Sr2CdAlBi4 [I-4m2], -3% biaxial strain in the (001) plane by CHGNet 0.3.0 (machine-learned potential) (remark: doubtful: it relaxed to a cell whose proportions differ from the given one's by over 8%) → V/N 31.1 Å^3/atom
rock-salt InN [Fm-3m], -2.25% biaxial strain in the (001) plane by PBEsol → V/N 12.2 Å^3/atom; vs experiment: unstrained InN (P63mc): volume = 15.39 Å³/atom (diffraction)
KLaHf2O6 [I-42m], +3% uniaxial strain along [001] by PBE → V/N 14.0 Å^3/atom
W2Mo5 [C2/m], -1% uniaxial strain along [001] by SevenNet-l3i5 (machine-learned potential) → V/N 16.0 Å^3/atom
tetragonal LaB12Pb [#123], biaxially strained by +1% in the (001) plane by PBEsol → V/N 10.5 Å^3/atom
orthorhombic Pb3SnS2Se2 [#47] by PBE → V/N 28.1 Å^3/atom
triclinic Mn2SbO4 [#2] by PBE+U → V/N 15.5 Å^3/atom
Ba3Mg2CdB3O9F3 [R3] by PBE → V/N 14.5 Å^3/atom
trigonal W2SeTe3 [#156], biaxially strained by +1.2% in the (0001) plane by LDA → V/N 23.1 Å^3/atom
trigonal Cu6S4SeTe [#156] by MACE-MPA-0 (machine-learned potential) → V/N 19.6 Å^3/atom
monoclinic Sc5AlN6 [#12] by PBEsol → V/N 10.7 Å^3/atom
monoclinic Sn3S4Se2 [#8], biaxially strained by -0.75% in the (001) plane by PBE+D3(BJ) → V/N 23.4 Å^3/atom
tetragonal CaLaAlO4 [#107] by SevenNet-0 (machine-learned potential) → V/N 12.3 Å^3/atom
cubic Cs2LuAgI6 [#225] by PBEsol → V/N 40.9 Å^3/atom
monoclinic MnSnN2 [#12], biaxially strained by +0.8% in the (010) plane by PBE → V/N 12.0 Å^3/atom
orthorhombic SnGeO4 [#31], uniaxial strain ∥ [100]: -1% by PET-OMAD-S (machine-learned potential) → V/N 10.7 Å^3/atom
Pb3SiO [Pm-3m] by r2SCAN → V/N 24.1 Å^3/atom
hexagonal NdIr3B2 [#191] by PBEsol → V/N 13.3 Å^3/atom
trigonal ZrMoN2 [#164] by PBE → V/N 11.1 Å^3/atom
hexagonal CaCuP [#194], biaxially strained by -1.5% in the (0001) plane by PBEsol → V/N 17.6 Å^3/atom
HfTi2V2N5 [R3m], +0.8% biaxial strain in the (0001) plane by PBE → V/N 9.8 Å^3/atom
cubic tantalum (Ta) [#229] by RPBE → V/N 18.6 Å^3/atom; vs experiment: volume = 18.01 Å³/atom (diffraction)
InAl2P3 [Pmm2] by MACE-MPA-0 (machine-learned potential) → V/N 22.5 Å^3/atom
NbWCr2N2 [P4/nmm], P4/nmm order with 0% unlike pairs by PBEsol → V/N 10.7 Å^3/atom